MACE-MPA-0 (machine-learned potential) run on BaSrZrSnO6 [P4_2/mmc, tetragonal] finished: transverse speed of sound in a polycrystal = 3.734 km/s, elastic Debye temperature = 504.2 K
PBEsol run on NiBr2, sheet, -1% uniaxial strain in its plane, at right angles to a shortest lattice vector finished: mean distance to the nearest neighbour = 2.487 Å, height between the outermost atoms = 2.775 Å, shortest distance from Ni to its first shell of neighbours = 2.487 Å, longest distance from Ni to its first shell of neighbours = 2.499 Å, transverse strain in the plane = 0.277 %
HSE06@PBE run on aluminum tantalum niobium oxide Al2TaNbO8 [Pnc2, orthorhombic] finished: computed band gap = 5.0 eV
PBE run on silver indium tin antimonide Ag3In3SnSb [Pm, monoclinic], (010) in-plane biaxial strain of -2.4% finished: density of states within about 0.2 eV of the Fermi level = 0.382 states/eV per atom, energy relative to the unstrained cell = 1.994 meV/atom, mean in-plane stress, positive in tension = -0.685 GPa
PBEsol run on titanium hafnium silicide TiHfSi2 [Pmmm, orthorhombic] finished: formation energy = -0.6 eV/atom
r2SCAN run on Mg2Cd4Se3Te3 [P3m1, trigonal], with the lattice vectors of Mg2Zn4Se3Te3 finished: hole mass (harmonic mean over directions) = 0.352 m_e
PBE run on tantalum niobium carbide TaNb2C3 [Immm, orthorhombic] finished: density of states within about 0.2 eV of the Fermi level = 0.336 states/eV per atom
SCAN run on wurtzite CdSe [P63mc] (remark: doubtful: the differences between the cells may be largely numerical noise or rounding) finished: lowest optical phonon at the zone centre (negative if imaginary) = 12.37 cm⁻¹
HSE06@PBE run on wurtzite CdTe [P6_3mc, hexagonal] finished: computed band gap = 1.3 eV; vs observed: CdTe (P63mc): band gap 1.47 eV (film, UV-Vis absorption)
PET-OMat-S+D3(BJ) (machine-learned potential) run on B20 CoSi, (111) plane strained biaxially by +2.4%, remaining dimensions unchanged (remark: without LO-TO splitting) finished: highest zone-center phonon frequency = 427 cm-1; vs observed: unstrained CoSi (B20 cubic, P213): highest zone-centre phonon 423.4 cm⁻¹ (single crystal, 40 K, inelastic neutron scattering)
LDA run on Cu6CTe [P-6m2, hexagonal] finished: computed band gap = 0.0 eV
MS2 run on GeSi5C5Sn [R3, rhombohedral], (0001) plane strained biaxially by +2%, remaining dimensions unchanged finished: mean electron effective mass = 0.36 m_e
PET-MAD-S 1.6 (machine-learned potential) run on chromium molybdenum oxide Cr3MoO12 [P4, tetragonal] (remark: doubtful: it relaxed to a cell whose proportions differ from the given one's by over 8%; without LO-TO splitting) finished: highest zone-center phonon frequency = 1042 cm-1
WC run on Zn2PBr, ultrathin sheet finished: computed smallest direct gap = 0.639 eV
PBEsol run on KBaPbNbO6 [F-43m, cubic] finished: mean electron effective mass = 0.28 m_e
r2SCAN+D3(BJ) run on gallium telluride GaTe [P6_3/mmc, hexagonal], with the lattice vectors of GaSe (remark: doubtful: the gap is so narrow that the bands may be crossed or inverted) finished: computed smallest direct gap = 2.139 eV; vs observed: unstrained GaTe (C2/m): band gap 1.65 eV (room-temperature photoluminescence peak)
PET-MAD-S 1.6 (machine-learned potential) run on scandium indium aluminum nitride ScInAl2N4 [P3m1, trigonal], (11-20) in-plane biaxial strain of -0.75% finished: volume = 13 Å³/atom
revPBE run on NaYBi6 intermetallic [P4/mmm, tetragonal], (001) in-plane biaxial strain of -1% (remark: doubtful: it relaxed to a cell whose proportions differ from the given one's by over 8%) finished: density of states within about 0.2 eV of the Fermi level = 0.500 states/eV per atom, energy relative to the unstrained cell = 0.650 meV/atom, mean in-plane stress, positive in tension = -0.165 GPa
r2SCAN+rVV10 run on GaB3N2As2 [P3m1, trigonal] (remark: doubtful: it includes the strain energy of another functional's geometry) finished: formation energy = 0.4 eV/atom
optB88-vdW run on TaWS4 [P-3m1] finished: computed band gap = 0.0 eV
revPBE+D3(BJ) run on cubic RbPbBr3 finished: formation energy = -1.5 eV/atom
PBEsol run on MgCd2CoO4 [Cm], -1.5% uniaxial strain along [001] finished: density of states within about 0.4 eV of the Fermi level = 0.327 states/eV per atom, largest spin moment on one atom = 2.217 μB, energy relative to the unstrained cell = 0.814 meV/atom, uniaxial stress, positive in tension = -1.229 GPa
PBEsol run on NiRu [P4/mmm] finished: elastic Debye temperature = 501.6 K
LDA run on mercury indium telluride HgIn2Te4 [Fmm2, orthorhombic] finished: volume = 34 Å³/atom; vs observed: HgIn2Te4 (I-4): volume 33.81 Å³/atom (diffraction)